V2Ba3O3S4 [P63, #173] by r2SCAN meta-GGA => volume 22.4 Å³ per atom [measured: volume = 22.12 Å³/atom (293 K, diffraction)]
Y2Mo1.5Ti0.5O7 [Fd-3m, #227], substitutionally disordered alloy by r2SCAN+U (remark: The cell didn't keep the structure that is given, since the atoms of one kind of site moved 0.10 Å together, so its values are those of a distorted form) => volume 12.2 Å³ per atom